| Formula | Symmetry | Case | Theory | Remark | Result | expt. |
|---|---|---|---|---|---|---|
| cubic Al$_{2}$Hf$_{3}$N (110) | P4$_{1}$32 | - | r²SCAN | - | work function 3.89 eV | - |
| triclinic Sr$_{2}$Sb$_{2}$O$_{7}$ (strontium pyroantimonate) | P$\bar{1}$ | - | HSE | - | calculated band gap 3.57 eV | Sr2Sb2O7 (Imma): band gap = 3.86 eV (powder, UV-vis diffuse reflectance) |
| orthorhombic NbBaKS$_{4}$ | Pnma | - | HSE06 with spin-orbit coupling | - | excess of the least direct gap over the band gap by HSE06 with spin-orbit coupling 0.00 eV; narrowing of HSE06's band gap by spin-orbit coupling 0.00 eV | - |
| hexagonal GaZr$_{4}$N$_{2}$ | P6$_{3}$/mmc | - | r²SCAN | the magnetic order is undecided | largest atomic moment 0.10 μB; magnetisation 0.06 T; size of the spin polarisation at Fermi level 0.00 %; lead of parallel spins over the best other order 4 meV per magnetic atom | - |
| hexagonal Al$_{3}$OsTa$_{2}$ | P6$_{3}$/mmc | - | r²SCAN | - | spin polarisation of the current, negative for the minority spin 0.00 %; lowest plasma frequency of any direction 3.44 eV; highest plasma frequency of any direction 3.58 eV; resistivity times mean free path 15.1 10⁻¹⁶ Ω m²; resistivity times mean free path, along the best axis 15.1 10⁻¹⁶ Ω m²; resistivity times mean free path, along the worst axis 15.2 10⁻¹⁶ Ω m² | - |
| Ga2GeO5 | Pnnm | - | r2SCAN, without spin-orbit coupling, over all directions | - | mean electron effective mass 0.32 m_e | - |
| tetragonal SnIn$_{6}$Ba (100) | P4/mmm | - | r²SCAN | - | adsorption energy of whole H2 in r2SCAN -0.08 eV | - |
| orthorhombic IrSr$_{2}$O$_{5}$ (001) | Pnma | - | r²SCAN | - | ionization energy 3.71 eV | - |
| orthorhombic Y$_{5}$Sb$_{4}$Se (010) | Immm | - | r²SCAN | on (010), nearest to Sb and Y | barrier to splitting adsorbed NH3 in r2SCAN 1.56 eV; barrier to splitting gaseous NH3 in r2SCAN 0.49 eV; energy of NH3's fragments side by side in r2SCAN 0.49 eV; transition-state energy for splitting NH3 in r2SCAN 0.49 eV | - |
| LiAg3O2 | Ibam | - | HSE | - | calculated band gap 1.87 eV | - |
| cubic GeSi$_{7}$ | I2$_{1}$3 | - | HSE | - | calculated least direct gap 1.23 eV; calculated band gap with spin-orbit coupling 1.08 eV | - |
| La2N | R-3m | - | GGA-PBEsol | - | formation energy -0.94 eV/atom | - |
| orthorhombic BiNbO$_{4}$ (bismuth orthoniobate) | Pnna | Al in an interstitial position | the study of a defect (r2SCAN, against HSE06's band edges, with one trapped carrier's self-interaction removed) | - | defect's formation energy in mid-gap, under the growth that favours it -0.18 eV; interstitial's formation energy in mid-gap, from its element -4.90 eV | - |
| GdAu | Cmcm | - | r²SCAN | - | net magnetic moment 0.00 μB/atom | - |
| cubic Bi$_{13}$O$_{20}$ | P23 | - | r2SCAN+rVV10 | - | mean surface energy of the equilibrium shape 0.655 J/m²; flatness of the equilibrium shape 1; elongation of the equilibrium shape 1; formation energy of a 5 nm particle -1.223 eV per atom | - |
| K2SO3 | P-3m1 | - | HSE | - | formation energy -1.75 eV/atom | formation enthalpy = -1125 kJ/mol, or -1.943 eV/atom (298 K) |
| Ge5TeSe4 | Cm | - | r2SCAN+rVV10 | - | volume 23.9 Å³/atom | - |
| 24R-carborundum | - | - | r²SCAN | - | formation energy -0.29 eV/atom | SiC (phase not stated): formation enthalpy = -65.3 kJ/mol (298 K) |
| Ba2WO3F4 | Cc | - | r²SCAN | - | electronic permittivity by r2SCAN 2.99 | - |
| rhombohedral ZnCd$_{4}$Te$_{5}$ | R3m | - | HSE | - | calculated least direct gap 1.51 eV; calculated band gap with spin-orbit coupling 1.21 eV; density 5.62 g/cm³; energy above competing phases 12 meV/atom | Cd0.8Zn0.2Te (alloy, F-43m): optical gap = 1.57 eV (300 K, transmission cut-on energy, optical transmission) |
| NaGaTe2 | I4/mcm | - | r2SCAN+rVV10 | - | volume 28.3 Å³/atom | - |
| tetragonal SnCd$_{2}$GeP$_{4}$ | I$\bar{4}$ | - | r²SCAN | - | volume 23.9 Å³/atom | - |
| beta-gallium monoselenide | - | P at the Se position | the study of a defect in DD-RSH-CAM (with r2SCAN+rVV10's lattice and size correction) | - | defect's acceptor level by DD-RSH-CAM, above the valence-band top 0.52 eV; defect's deepest level by DD-RSH-CAM, from the nearer band edge 0.52 eV | - |
| Sc3AsTe2 | R-3m | (01-12) surface | RPBE | - | adsorption energy of CO by RPBE -0.68 eV | - |
| ThCr2Si2-type Rh$_{2}$BaAs$_{2}$ (001) | - | - | r²SCAN | - | surface energy 0.62 J/m2 | - |
| Hf2BN | Cmcm | dilute O solute | GGA-PBEsol | - | heat of solution of O on N's site -4.37 eV; heat of solution of O on N's site at saturation 0.88 eV; change of volume by one atom of O on N's site 0.3 Å³ | - |
| monoclinic IrSc$_{3}$C$_{4}$ (110) | C2/m | - | RPBE | - | adsorption energy of H by RPBE -0.97 eV; adsorption energy of N by RPBE -0.72 eV; adsorption energy of H less that of N by RPBE -0.252 eV | - |
| 2H-LiTaS2 | P63/mmc | Li vacancy | a hydrogen-like model (on r2SCAN's band mass) | a hydrogen-like estimate | defect's acceptor level, above the valence-band top 0.04 eV; defect's deepest level, from the nearer band edge 0.04 eV | - |
| trigonal SnFe$_{5}$ (11$\bar{2}$0) | P$\bar{3}$m1 | - | r²SCAN | - | surface energy 1.78 J/m2 | - |
| rhombohedral Mg$_{5}$SeS$_{4}$ (10$\bar{1}$7) | R$\bar{3}$m | - | r²SCAN | - | surface energy 0.55 J/m2 | - |
| triclinic Cr$_{7}$BiNd$_{8}$O$_{24}$ (201) | P$\bar{1}$ | - | r2SCAN+U | - | surface energy 1.21 J/m2 | - |
| orthorhombic SnNi$_{2}$Tb$_{2}$ (011) | Immm | non-spin-polarized | r²SCAN | - | work function 4.19 eV | - |